First-principles data

crystal & symmetry & system & functional & remark & result & experimental value \\
\hline
tetragonal GeS2 & I-42d & -1.5% biaxial strain in the (110) plane & GGA-PBEsol & - & unit cell dimension a 5.574 Å; cell parameter along the c axis 8.902 Å; crystal density 3.286 g/cc; average nearest-neighbor distance 2.233 Å; shortest S–neighbor distance in the first coordination shell 2.233 Å; distance from sulfur to the furthest atom in its first coordination sphere 2.235 Å & unstrained GeS2 (II, I-42d): a = 5.48, c = 9.14 Å; unstrained GeS2 (β (low-temperature form)): density 2.99 g/cm³ \\
tetragonal ZrAl2CaO6 & #123 & - & GGA-PBE & without LO-TO splitting & ω_max(Γ) 796 cm⁻¹ & - \\
tetragonal Zn2MnLa & #123 & -1.5% biaxial strain in the (001) plane & GGA-PBEsol & - & magnetic moment per atom 0.82 μ_B/atom & - \\
orthorhombic WSnO5 & #25 & at 8 GPa & SevenNet-l3i5 (machine-learned potential) & - & atomic volume 13.9 Å³ per atom & - \\
trigonal ZnHgCdS3 & #156 & - & GGA-PBE & - & K0 56 GPa & - \\
tetragonal gallium monoselenide (GaSe) & #140 & - & GGA-PBEsol & - & atomic volume 22.2 Å³ per atom & GaSe (P63/mmc): volume 24.13 Å³/atom (diffraction) \\
hexagonal cadmium monosulfide (CdS) & #186 & - & GGA-PBE & - & calculated Eg 1.06 eV & CdS (zincblende, F-43m): band gap 2.53 eV \\
zinc-blende ZnS & F-43m & -0.8% uniaxial strain along [001] & Stillinger-Weber (force field) & - & strain-induced change in total energy 0.211 meV/atom; uniaxial stress (tension positive) -0.427 GPa & - \\
hexagonal ReSTe & #186 & - & GGA-PBEsol & - & average DOS within approximately ±0.2 eV of the Fermi level 0.768 states/eV per atom & - \\
trigonal lanthanum yttrium sulfide (LaYS3) & #156 & +3.6% uniaxial strain along [0001] & GGA-PBE & - & εs 21.9 & - \\
alpha-chromium sesquioxide & - & - & optB88-vdW & - & largest local magnetic moment (spin contribution) 2.523 Bohr magnetons & ordered moment 2.8 μB (corundum, for Cr, neutron diffraction) \\
monoclinic Te11Se & #5 & +2% biaxial strain in the (001) plane, other dimensions held & GGA-PBEsol & doubtful & strain-induced change in total energy 7.258 meV/atom & - \\
hexagonal InTiZrN & #187 & -2.25% biaxial strain in the (0001) plane & GGA-PBE & - & average DOS within approximately ±0.2 eV of the Fermi level 0.453 states/eV per atom; strain-induced change in total energy 13.34 meV/atom; average in-plane stress (tensile positive) -6.374 GPa & - \\
scheelite-type sodium rhenate(VII) & - & +1.2% biaxial strain in the (001) plane & MACE-MPA-0 (machine-learned potential) & - & strain-induced change in total energy 0.345 meV/atom; average in-plane stress (tensile positive) 0.310 GPa & - \\
rhombohedral NiPt2IrSi2 & #166 & - & DFT-LDA & - & crystal density 13.35 g/cc; average nearest-neighbor distance 2.386 Å; unit cell dimension a 3.366 Å; cell parameter along the c axis 26.52 Å; avg. NN distance at the Ir site (8 neighbors) 2.809 Å & - \\
pyrite-type ruthenium ditelluride & - & +3% biaxial strain in the (001) plane, other dimensions held & r²SCAN & - & calculated Eg 0.38 eV & unstrained RuTe2 (Pa-3): band gap 0.39 eV (single crystal, optical absorption) \\
tetragonal ZrNbCN & #123 & at 8 GPa & GGA-PBEsol & - & atomic volume 11.1 Å³ per atom & - \\
trigonal GePbCSn & #156 & - & PET-OMat-S (machine-learned potential) & - & single-crystal elastic constant C11 85.31 GPa; single-crystal elastic constant C12 37.72 GPa; single-crystal elastic constant C13 40.84 GPa; single-crystal elastic constant C33 79.70 GPa; single-crystal elastic constant C44 -7.13 GPa & - \\
monoclinic Ge3Si & #12 & - & Tersoff (force field) & - & atomic volume 21.9 Å³ per atom & - \\
rhombohedral AlGaAsSb & #160 & - & SevenNet-l3i5 (machine-learned potential) & - & G_VRH 22.08 GPa; isotropic Young's modulus in the Voigt–Reuss–Hill (VRH) scheme 57.91 GPa; single-crystal elastic constant C11 78.32 GPa; single-crystal elastic constant C12 33.20 GPa; single-crystal elastic constant C13 35.92 GPa; single-crystal elastic constant C33 96.18 GPa & - \\
monoclinic Bi2OsFeI2 & #10 & -1.5% biaxial strain in the (100) plane & GGA-PBEsol & - & distance from iron to the furthest atom in its first coordination sphere 2.647 Å; lattice strain perpendicular to the (100) planes 1.357 % & - \\
orthorhombic FeCo & #65 & - & PET-OMat-S (machine-learned potential) & - & atomic volume 11.4 Å³ per atom & FeCo (Pm-3m): volume 11.66 Å³/atom (diffraction) \\
Nb2CoNi & Pmmm & on the lattice of Mo2CoNi & r²SCAN & - & average DOS within approximately ±0.2 eV of the Fermi level 0.864 states/eV per atom; ⟨vF⟩ 4.270 10⁵ m/s & - \\
WTi2 & I4/mmm & -1.5% biaxial strain in the (001) plane & EAM (force field) & doubtful: it relaxed to a cell whose proportions differ from the given one's by over 8% & atomic volume 17.0 Å³ per atom & - \\
hexagonal MoTiSe4 & #187 & -0.75% uniaxial strain along [0001] & r²SCAN & doubtful & average DOS within approximately ±0.2 eV of the Fermi level 0.180 states/eV per atom & - \\
rhombohedral NbHfCN & #160 & - & GGA-PBE & - & atomic volume 11.6 Å³ per atom & - \\
Cd3In2GeO8 & Cm & - & SevenNet-0 (machine-learned potential) & - & min. optical phonon freq. at Γ (imag. as negative) 46.94 cm⁻¹ & - \\
orthorhombic Ni3CoFe2B6 & #38 & -1.5% biaxial strain in the (010) plane & SevenNet-l3i5 (machine-learned potential) & - & atomic volume 8.0 Å³ per atom & - \\
monoclinic Nb2TiN3 & #12 & Immm order & PET-MAD-S 1.6 (machine-learned potential) & - & ΔE relative to the C2/m configuration -2.536 meV/atom & - \\
trigonal ZnSnSSe & #156 & - & DFT-LDA & doubtful: the gap is so narrow that the bands may be inverted & hole effective mass (harmonic mean over directions) 0.469 m_e & - \\
γ-lithium aluminium oxide & - & - & GGA-PBEsol & - & conduction-band effective mass 0.47 m_e & - \\
trigonal BiSnCuAg & #156 & - & rSCAN & - & calculated Eg 0.00 eV & - \\